Calculated properties

At the GGA-PBE level, intermetallic Y$_{4}$NiGa$_{12}$ [Im$\bar{3}$m] shows a ΔE$_{f}$ of -0.6 eV/atom.
According to r²SCAN+rVV10, ScHBr2 [P63/mmc] has a ΔE$_{f}$ of -1.5 eV/atom.
At the r2SCAN meta-GGA level, intermetallic Mo$_{2}$Mn$_{3}$Al [P6$_{3}$/mmc] shows a ΔE$_{f}$ of 0.0 eV/atom.
According to r2SCAN meta-GGA, CdInI3 [Cmcm] has a ΔE$_{f}$ of -0.6 eV/atom.
At the HSEsol level, potassium cadmium indium arsenide (KCdInAs$_{2}$) [I$\bar{4}$m2] shows a ΔE$_{f}$ of -0.4 eV/atom.
At the r2SCAN meta-GGA level, K2PtI4 [P4/mmm] shows a ΔE$_{f}$ of -1.0 eV/atom.
At the r2SCAN meta-GGA level, Rb2LiScSb2 [Ibam] shows a ΔE$_{f}$ of -0.9 eV/atom.
At the r²SCAN+rVV10 level, LiCaAl(OH)$_{6}$ [P1] shows a ΔE$_{f}$ of -1.9 eV/atom.
At the GGA-PBE level, magnesium zinc sulfide (MgZnS$_{2}$) [P3m1] shows a ΔE$_{f}$ of -1.1 eV/atom.
According to GGA-PBE, RuSbS [F$\bar{4}$3m] has a ΔE$_{f}$ of -0.3 eV/atom.
At the r²SCAN+rVV10 level, vanadium chloride (VCl$_{3}$) [R$\bar{3}$] shows a ΔE$_{f}$ of -1.7 eV/atom. As measured, VCl3 (R-3) has a formation enthalpy of -580.7 kJ/mol (298 K).
At the GGA-PBEsol level, monoclinic wolframite-type CuWO$_{4}$ shows a ΔE$_{f}$ of -1.6 eV/atom. When CuWO4 (P-1) is measured, the formation enthalpy is -1105 kJ/mol (298 K).
According to r2SCAN meta-GGA, CoNiSiP [P4/nmm] has a ΔE$_{f}$ of -0.3 eV/atom.
According to r2SCAN meta-GGA, scandium osmium carbide (ScOs$_{2}$C$_{2}$) [P$\bar{3}$m1] (non-spin-polarized) has a ΔE$_{f}$ of 0.0 eV/atom.
At the r²SCAN+D4 level, B$_{2}$H$_{2}$S$_{3}$ [P$\bar{1}$] shows a ΔE$_{f}$ of -0.3 eV/atom.
According to r2SCAN meta-GGA, zirconium iridium boride (ZrIrB) [Pnma] has a ΔE$_{f}$ of -0.8 eV/atom.
According to r²SCAN+rVV10, LiH5TeO6 [P1] (no spin) has a ΔE$_{f}$ of -1.2 eV/atom.
At the r²SCAN+rVV10 level, Cs2AgFeBr6 [R-3m] shows a ΔE$_{f}$ of -1.2 eV/atom.
According to r2SCAN meta-GGA, Fe2Pd3Pt3 [Pmmm] has a ΔE$_{f}$ of -0.2 eV/atom.
At the r²SCAN+U level, strontium iron oxide (SrFeO$_{4}$) [I4$_{1}$/a] shows a ΔE$_{f}$ of -1.6 eV/atom.
At the r2SCAN meta-GGA level, potassium copper fluoride (K$_{3}$CuF$_{5}$) [C2/c] shows a ΔE$_{f}$ of -2.6 eV/atom.
According to r²SCANh, rubidium potassium niobium oxide (RbKNb$_{2}$O$_{6}$) [P4/mmm] (non-spin-polarized) has a ΔE$_{f}$ of -2.7 eV/atom.
At the GGA-PBE level, A15 V3Si [Pm-3n] shows a ΔE$_{f}$ of -0.5 eV/atom. In the lab, it shows a formation enthalpy of -163.3 kJ/mol, or -0.4231 eV/atom (powder, 298.15 K, fluorine bomb combustion calorimetry).
At the r2SCAN meta-GGA level, La(CN$_{2}$)Cl [P2$_{1}$/m] shows a ΔE$_{f}$ of -1.5 eV/atom.
At the r2SCAN meta-GGA level, Ti3N4 [I4/mmm] shows a ΔE$_{f}$ of -1.5 eV/atom.
At the r²SCAN+D4 level, LiH$_{2}$PO$_{4}$ [P2/c] shows a ΔE$_{f}$ of -2.0 eV/atom. Experimentally, LiH2PO4 (Pna21) has a formation enthalpy of -1586.6 kJ/mol (298 K).
At the r2SCAN meta-GGA level, cubic MnZrF$_{6}$ [Fm$\bar{3}$m] shows a ΔE$_{f}$ of -3.6 eV/atom.
At the r2SCAN meta-GGA level, bismuth molybdenum oxide (Bi$_{2}$MoO$_{6}$) [I$\bar{4}$2m] shows a ΔE$_{f}$ of -1.6 eV/atom.
According to r2SCAN meta-GGA, CeCo₄PdP₃ [Cmcm, no. 63] has a ΔE$_{f}$ of -0.7 eV/atom.
At the r²SCAN+U level, lithium iron fluoride (LiFe$_{2}$F$_{6}$) [Cmmm] shows a ΔE$_{f}$ of -2.7 eV/atom.
According to GGA-PBE, V$_{6}$SiP [Pm$\bar{3}$] has a ΔE$_{f}$ of -0.6 eV/atom.
According to r2SCAN meta-GGA, intermetallic In$_{4}$PbBi$_{5}$ [P3m1] has a ΔE$_{f}$ of 0.0 eV/atom.